Calculated properties

According to SOGGA11, trigonal Cd6S2SeTe3 (space group P3m1) has a calculated band gap of 1.08 eV.

At the r2SCAN level, rhombohedral Sc4HgAs4Se (space group R3m) shows a density of 4.409 g/cm³, a mean distance to the nearest neighbour of 2.611 Å, a lattice constant a of 4.340 Å, a lattice constant c of 52.57 Å and a mean distance from the Sc site to its 4 nearest neighbours of 2.636 Å.

In experiments on C2H2N6O4 (P21/c) at ambient pressure, the volume is 11.47 Å³/atom (293 K, diffraction). According to LDA, C2H2N6O4 (space group P21/c) (at 1.5 GPa) has a volume of 9.5 Å³/atom.

According to optB88-vdW, monoclinic Mo2WTe6 (space group C2/m) (+1.2% biaxial strain in the (001) plane) (remark: doubtful: the average over energy may be far from the value at the Fermi level itself, and can even change the other way) has a density of states within about 0.2 eV of the Fermi level of 0.580 states/eV per atom.

According to PBEsol, YGeTaO6 (space group P312) (-3% biaxial strain in the (0001) plane, other dimensions held) (remark: doubtful) has a hole mass (harmonic mean over directions) of 1.998 m_e.

At the HSE06 level, trigonal WSi7C8 (space group P3m1) (remark: doubtful: it includes the strain energy of another functional's geometry) shows a formation energy of -0.14 eV/atom.

According to HSE12s, triclinic C9H6FNO3Te (space group P-1) has a mean electron effective mass of 3.23 m_e.

At the r2SCAN level, monoclinic CuLa4O7 (space group C2/m) shows a density of states within about 0.4 eV of the Fermi level of 0.063 states/eV per atom.

At the B1WC level, trigonal PtSn2HfS8 (space group P3m1) shows an onset of strong absorption (10 per μm) of 2.563 eV, a reflectance at 589 nm of 27.95 %, a refractive index at 589 nm of 3.243, an extinction coefficient at 589 nm of 0.000, a refractive index at 193 nm of 2.817 and an extinction coefficient at 193 nm of 1.754.

At the PBEsol+D3(BJ) level, trigonal In5AlP5Bi (space group P3m1) shows a density of states within about 0.4 eV of the Fermi level of 0.146 states/eV per atom.

At the PBEsol+SOC level, cubic MnCsC3N3 (space group Fm-3m) shows a density of states within about 0.4 eV of the Fermi level of 0.233 states/eV per atom, a largest spin moment on one atom of 1.442 μB and a largest orbital moment on one atom, in size of 0.037 μB.

At the r2SCAN level, CdAl4Se7 (space group C2/c) shows a mean distance from the Al site to its 4 nearest neighbours of 2.391 Å.

At the PBEsol level, rhombohedral Ga3In2N5 (space group R3m) (+0.5% uniaxial strain along [11-20]) shows an energy relative to the unstrained cell of 0.243 meV/atom and a uniaxial stress, positive in tension of 1.008 GPa.

According to r2SCAN, tetragonal AgAuLa (space group I4mm) has a density of states within about 0.2 eV of the Fermi level of 0.499 states/eV per atom and a mean Fermi velocity of 6.198 10⁵ m/s.

At the MACE-MPA-0 (machine-learned potential) level, monoclinic MgCa3C6 (space group Pm) (remark: doubtful: it relaxed to a cell whose proportions differ from the given one's by over 8%) shows a formation energy of -0.08 eV/atom.

At the MACE-MPA-0 (machine-learned potential) level, hexagonal GaMn4C2As (space group P-6m2) (at 1.5 GPa) shows a volume of 10.8 Å³/atom.